Within r2SCAN50, Bi2TeO6 in Cmce, No. 64 is found to have a calculated lowest direct bandgap of 5.766 eV.
Within HSE06, Rb2AgTlF6 in C2/m (+2% uniaxial strain along [100], other dimensions held) is found to have a calculated lowest direct bandgap of 2.718 eV, an elastic strain energy of 0.743 meV/atom and a uniaxial stress σ (positive in tension) of 1.031 GPa.
Be2SnPbAs4 in I-4, No. 82 (at a pressure of 2 GPa) was studied in HSE06, where its calculated lowest direct bandgap equals 0.876 eV.
magnesium tungstate in I4_1/a, No. 88 was studied in HSE06, where its calculated lowest direct bandgap equals 4.468 eV. Experimentally, MgWO4 (wolframite, monoclinic, P2/c) has a band gap of 4.06 eV.
Hg3Zn3SSe5 in P3m1 (+3.6% biaxial strain in the (0001) plane, other dimensions held) was studied in HSE12s, where its calculated lowest direct bandgap equals 0.646 eV.
Within r2SCAN+rVV10, indium tantalate in Cmc2_1, No. 36 is found to have a calculated lowest direct bandgap of 2.913 eV.
C2H8IN in C2/m, No. 12 (at a pressure of 1.5 GPa) was studied in r2SCAN+D3(BJ), where its calculated lowest direct bandgap equals 5.239 eV.
Within HLE17, RbAlPH in P6_3mc, No. 186 is found to have a calculated lowest direct bandgap of 3.536 eV.
Within HSE06+D3, C10H6Cl2N2S2 in P-1, No. 2 (at a pressure of 4 GPa) is found to have a calculated lowest direct bandgap of 3.182 eV and a directionally averaged hole effective mass (harmonic mean) of 3.355 m_0.
Ag2GeS3 in Cc, No. 9 was studied in rMGGAC, where its calculated lowest direct bandgap equals 1.111 eV. Measurements on Ag2GeS3 (Cmc21) find a smallest direct gap of 2.13 eV (powder, UV-vis diffuse reflectance).
Pb4H6Cl10Si4 in P-1, No. 2 (at a pressure of 3 GPa) was studied in HSE06+D3(BJ), where its calculated lowest direct bandgap equals 2.439 eV.
CsK3Cl8F4 in I4/mmm was studied in PBEsol, where its calculated lowest direct bandgap equals 2.363 eV.
Mg2Zn3SSe4 in R3m (+3% biaxial strain in the (10-10) plane) was studied in TM, where its calculated lowest direct bandgap equals 1.496 eV.
ordered Mg0.25Zn0.75S0.75Se0.25 in Cm, No. 8 was studied in HSE06, where its calculated lowest direct bandgap equals 3.195 eV.
Within HSE06, Sr2SnO2S2 in C2/m, No. 12 is found to have a calculated lowest direct bandgap of 3.665 eV.
SiHBr3 in P6_3, No. 173 was studied in LDA, where its calculated lowest direct bandgap equals 4.258 eV.
LaScGeN2O2 in P3m1 was studied in WC, where its calculated lowest direct bandgap equals 1.445 eV.
C20H17N3O3 in P1, No. 1 was studied in HSE06+D3(BJ), where its calculated lowest direct bandgap equals 4.144 eV.
Within HSE12s, BeSnPAs in I2_12_12_1, No. 24 is found to have a calculated lowest direct bandgap of 1.430 eV.
Sr2Zr3O8 in C2/m, No. 12 was studied in GW (G₀W₀@PBEsol), where its calculated lowest direct bandgap equals 6.092 eV.
Within HSE06, TiSn3S7Se in R3m, No. 160 (+2% uniaxial deformation along [0001], cell otherwise fixed) is found to have a calculated lowest direct bandgap of 1.443 eV, an elastic strain energy of 2.471 meV/atom and a uniaxial stress σ (positive in tension) of 1.871 GPa.
Within r2SCAN, WTiIr2O8 in Cmm2, No. 35 ((100) plane strained biaxially by +1%, remaining dimensions unchanged) is found to have a calculated lowest direct bandgap of 0.896 eV.
Within GW (G₀W₀@PBE), La2AlInO6 in R-3 (on the lattice of La2ScAlO6) is found to have a calculated lowest direct bandgap of 6.727 eV and a median energy of optical excitations of 10.84 eV.
Within HSE06, Ba3Sr2PbO6 in C2, No. 5 (same cell size and shape as Ba3Sr2CaO6) is found to have a calculated lowest direct bandgap of 3.704 eV.
Within GLLB-SC, Cs2KYBr6 in Fm-3m, No. 225 ((001) plane strained biaxially by +3.6%, remaining dimensions unchanged) is found to have a calculated lowest direct bandgap of 7.682 eV.
Within HSE06, strontium tungstate in P2/c, No. 13 (uniaxial [001] strain of +1.5%) is found to have a calculated lowest direct bandgap of 4.851 eV.
Within HSE06, NaLi2AcP2 in P-3m1, No. 164 (uniaxial [0001] strain of +0.8%) is found to have a calculated lowest direct bandgap of 1.845 eV, a median energy of optical excitations of 4.839 eV, an elastic strain energy of 0.305 meV/atom and a uniaxial stress σ (positive in tension) of 0.724 GPa.
Within WC, ordered RbAlSe1.5S0.5 in P1, No. 1 is found to have a calculated lowest direct bandgap of 2.674 eV.
Within LDA, ordered Ba0.5Sr0.5In2O4 in P1, No. 1 is found to have a calculated lowest direct bandgap of 1.241 eV.
Within QSGW, Föppl-structure lithium peroxide ((10-10) plane strained biaxially by -4.5%, remaining dimensions unchanged) is found to have a calculated lowest direct bandgap of 7.754 eV. When unstrained LiO (P63/mmc) is measured, the optical gap is 3.0 eV (powder, 295 K, UV/Vis diffuse reflectance).
zinc-blende gallium nitride in F-43m, No. 216 (-2.4% uniaxial deformation along [110], cell otherwise fixed) was studied in GW (G₀W₀@PBEsol), where its calculated lowest direct bandgap equals 2.985 eV. In the lab, unstrained GaN (F-43m) shows a band gap of 3.28 eV.
Within evGW@r2SCAN, 4H-germanium carbide in P6_3mc, No. 186 is found to have a calculated lowest direct bandgap of 4.516 eV.